In the lab, Sn (I4/mmm) shows a volume of 29.51 Å³/atom (diffraction). With r²SCAN, we obtain for body-centered tetragonal elemental tin in I4/mmm, No. 139 a volume of 27 Å3/atom.
With r²SCAN+D4, we obtain for monoclinic ordered InSb0.25P0.75 in Cm, No. 8 a volume of 28 Å3/atom.
Calculations on LiGeAs in R-3m with BEEF-vdW yield a volume of 20 Å3/atom.
Calculations on GaAlO2 in R-3m (-1.2% uniaxial strain along [1-100]) with PET-MAD-S 1.6 (machine-learned potential) yield a volume of 10 Å3/atom.
With LDA, we obtain for Sb2O2S in Pnnm (remark: doubtful: it relaxed to a cell whose proportions differ from the given one's by over 8%) a volume of 16 Å3/atom.
Calculations on trigonal SrLi2Se2 in P-3m1, No. 164 with r²SCAN yield a volume of 23 Å3/atom.
In the lab, IrO2 (P42/mnm) shows a volume of 10.68 Å³/atom (diffraction). Calculations on IrO2 in P42/mnm with MACE-MPA-0 (machine-learned potential) yield a volume of 11 Å3/atom.
Calculations on tetragonal AlVTa2N2 in P4/nmm, No. 129 with PET-MAD-S 1.6 (machine-learned potential) yield a volume of 12 Å3/atom.
Calculations on orthorhombic H2HgNCl in Pmma, No. 51 (uniaxial strain ε = -1% along [010]) with r²SCAN+rVV10 yield a volume of 15 Å3/atom.
With r²SCAN, we obtain for stannite copper cadmium germanium selenide in I-42m, No. 121 a volume of 23 Å3/atom.
Calculations on hexagonal ZnPtLa2Si2 in P-6m2, No. 187 with r²SCAN yield a volume of 23 Å3/atom.
Calculations on monoclinic FeRbSe2 in C2/c, No. 15 with HSE06 yield a volume of 32 Å3/atom.
As measured, unstrained TiN (Fm-3m) has a volume of 9.51 Å³/atom (diffraction). Calculations on TiN (titanium(III) nitride) (under biaxial strain of -1.2% in the (111) plane) with PBEsol yield a volume of 9 Å3/atom.
With HSE06, we obtain for tetragonal GdNi2B2C (gadolinium nickel borocarbide) in I4/mmm, No. 139 a volume of 11 Å3/atom.
With rVV10, we obtain for CS2 in Pa-3 a volume of 26 Å3/atom.
Calculations on YCrO3 in R-3c with r²SCAN (remark: not the ground state) yield a volume of 11 Å3/atom.
Calculations on rhombohedral MoTa4 in R-3m, No. 166 with PET-OMAD-S (machine-learned potential) yield a volume of 17 Å3/atom.
With PET-OMAD-S (machine-learned potential), we obtain for cubic InAg2Zr in F-43m, No. 216 a volume of 19 Å3/atom.
With PET-OMat-S (machine-learned potential), we obtain for Ba2NiSeO6 in Fm-3m (remark: not the ground state) a volume of 13 Å3/atom.
Calculations on orthorhombic ZnSnCaSb2 in Cmc21, No. 36 with HSE03 yield a volume of 28 Å3/atom.
Calculations on HfTa3Ga2N2 in P3m1 with SevenNet-0 (machine-learned potential) (remark: doubtful: it relaxed to a cell whose proportions differ from the given one's by over 8%) yield a volume of 14 Å3/atom.
Calculations on tetragonal ordered InP0.2As0.8 in I-4, No. 82 with PET-OMAD-S (machine-learned potential) yield a volume of 28 Å3/atom.
Calculations on CdSiN2 in I-42d (-1.2% biaxial strain in the (001) plane) with PBEsol yield a volume of 12 Å3/atom.
With rVV10, we obtain for Cd2HgS2Se in P1 a volume of 24 Å3/atom.
Experimentally, unstrained ZrS (P4/nmm) has a volume of 19.88 Å³/atom (diffraction). Calculations on tetragonal ZrS (zirconium monosulfide) in P4/nmm, No. 129 (under biaxial strain of -0.8% in the (110) plane) with optB88-vdW yield a volume of 18 Å3/atom.
With r²SCAN, we obtain for trigonal Zr2HfGeC4 in P3m1, No. 156 a volume of 15 Å3/atom.
With PBEsol, we obtain for SrMg2PtZn in I4mm a volume of 22 Å3/atom.
With LDA, we obtain for trigonal TlPbRbBr6 in P312, No. 149 a volume of 36 Å3/atom.
With HSE06, we obtain for orthorhombic Al4Zn2Lu2SiGe in Amm2, No. 38 a volume of 18 Å3/atom.
Calculations on orthorhombic InPrSe2 in Amm2, No. 38 with r²SCAN yield a volume of 26 Å3/atom.
Calculations on cubic V3TaC4 in Pm-3m, No. 221 with HISS yield a volume of 9 Å3/atom.
Experiment gives SnNi (P63/mmc) a volume of 18.18 Å³/atom (diffraction). With r²SCAN, we obtain for hexagonal SnNi in P63/mmc, No. 194 a volume of 17 Å3/atom.